Calculated properties

ScB$_{7}$N$_{8}$ (P$\bar{6}$m2, no. 187) by PBE+D3(BJ) → density 2.446 g/cm³, mean distance to the nearest neighbour 1.552 Å, lattice constant a 2.688 Å, lattice constant c 25.25 Å, mean distance from the Sc site to its 3 nearest neighbours 1.552 Å
BaTiO$_{3}$ (Amm2, no. 38) by PBE → density 5.782 g/cm³, mean distance to the nearest neighbour 2.062 Å, lattice constant a 3.971 Å, lattice constant b 5.782 Å, lattice constant c 5.833 Å, shortest distance from Ti to another atom 1.846 Å [expt.: a = 3.99, b = 5.669, c = 5.682 Å (diffraction, on the paper's own axes); BaTiO3 (perovskite, P4mm): density = 6.02 g/cm³]
GeSe$_{2}$ (Ibam, no. 72) by PBE+D3(BJ) → density 4.543 g/cm³, mean distance to the nearest neighbour 2.394 Å, lattice constant a 6.061 Å, lattice constant b 9.062 Å, lattice constant c 6.139 Å, mean distance from the Ge site to its 4 nearest neighbours 2.394 Å [expt.: GeSe2 (amorphous): density = 4.22 g/cm³]
AuAgO (F$\bar{4}$3m, no. 216) by PBE → density 10.84 g/cm³, mean distance to the nearest neighbour 2.518 Å, lattice constant a 5.815 Å, mean distance from the Au site to its 4 nearest neighbours 2.518 Å